First-principles data

ordered Mg0.375Zn0.625S (space group Pm) by DFT (LDA) => formation enthalpy -1.11 eV per atom
ordered Rb0.5Na0.5MgF3 (space group P4/mmm) by hybrid DFT (HSE06) (remark: doubtful: it includes the strain energy of another functional's geometry) => excess enthalpy over a mechanical mixture of Pm-3m RbMgF3 and Pm-3m NaMgF3 6.919 meV per atom
Ga2Y (space group P6/mmm), (11-20)-oriented surface, 12.7-Å-thick slab by DFT (r2SCAN) => WF 4.39 eV
AlTaO4 (space group I41md), (110) surface, 4.6 Å film by DFT (r2SCAN) => calculated band gap 4.44 eV
ordered Sn0.5Ge0.5Sb2Se2Te2 (space group Cm) by rVV10 => cell volume per atom 30.7 Å3/atom
AlGaAsN (space group Cm) by DFT-PBEsol => average distance from N to its 4 nearest neighbors 1.969 angstrom, average distance from As to its 4 nearest neighbors 2.427 angstrom
NbHfSe4 (space group P2/m) by PBE+D3(BJ) => avg. interlayer spacing 6.049 angstrom
ordered Mg0.5Zn0.5Te (space group P-4m2), arsenic atom occupying a tellurium lattice site (As_Te), sublattice concentration 1/16 by DFT-PBEsol => substitutional energy 1.59 eV
AlAuLi2As2 (space group R3m) by MACE-MPA-0 (machine-learned potential) => lowest optical-branch frequency at the BZ center (negative for an imaginary mode) 40.91 cm⁻¹
ScInN2 (space group C2/m) by DFT-PBEsol => electron effective mass m* 0.44 m₀
IrCo (space group P63/mmc), (10-10) surface, 6.9 Å film by DFT-PBE (remark: not the ground state) => spin polarization P close to the Fermi level -22.32 %, largest local spin magnetic moment μ_spin 1.836 μ_B
cristobalite-type germanium(IV) oxide (space group P4_12_12) by SevenNet-0 (machine-learned potential) => cell volume per atom 15.8 Å3/atom [measured: GeO2 (P42/mnm): volume = 9.20 Å³/atom (diffraction)]
ordered AlAs0.75P0.25 (space group P-43m), neutral hydrogen in an interstitial position (H_i), 32-atom supercell by DFT (r2SCAN) => cell spin magnetic moment 1 μ_B, largest local spin magnetic moment μ_spin 0.201 μ_B
AlV3 (space group Pm-3n) by DFT-PBE (remark: doubtful) => electronic density of states near the Fermi level (within about 0.4 eV) 1.467 states/eV per atom, spin polarization P close to the Fermi level -4.38 %
Cu2ThGe2 (space group I4/mmm), (100)-oriented surface, 8.3-Å-thick slab by PET-MAD-S 1.6 (machine-learned potential) => surface energy 1.53 J m⁻²
gamma-Ge3N4 (space group Fd-3m), S substituting for N, 1 in 16 by DFT (LDA) => substitutional energy 2.99 eV
ordered Ta0.5Nb0.5N (space group Pmm2) by PET-MAD-S 1.6 (machine-learned potential) => bulk modulus B 277 GPa
Al3As2Sb (space group P3m1), (11-20)-oriented surface, 4.1-Å-thick slab by vdW-DF2 (remark: doubtful: it includes the strain energy of another functional's geometry) => surface energy 0.50 J m⁻²
ordered W0.5Mo0.5SSe (space group Cm), neutral tungsten-on-molybdenum antisite (W_Mo) (next to 5 S and 1 Se), 24-site supercell, all Δμ = 0 relative to the elemental phases by DFT (LDA) (remark: doubtful: it includes the strain energy of another functional's geometry) => defect formation enthalpy ΔHf 0.20 eV
ordered MoS1.5Se0.5 (space group P3m1), arsenic atom occupying a sulfur lattice site (As_S) (site 1 of 3), sublattice concentration 1/12 by DFT-PBEsol (remark: doubtful: it includes the strain energy of another functional's geometry) => substitutional energy 1.94 eV
zinc diphosphide, (001) slab, about 14 Å thick, with antimony in place of the outermost phosphorus by AM05 => calculated minimum direct energy gap 1.801 eV
MgZnGe2O6 (space group R3), H substituting for O (3-fold site), 1 in 24 by DFT-PBEsol => calculated maximum bandgap in the neighbourhood of the Fermi energy 3.114 eV, calculated energy of the lowest unoccupied state relative to the highest occupied state 0.000 eV
ordered AlP0.4As0.6 (space group Imm2), (100)-oriented surface, 5.9-Å-thick slab by HSE06@PBE => conduction band minimum below the vacuum level 4.95 eV
BiSbSe3, As substituting for Se (next to 3 Sb) in a sheet, 1 in 21 by HSEsol (remark: doubtful) => ionization potential (IP) 5.92 eV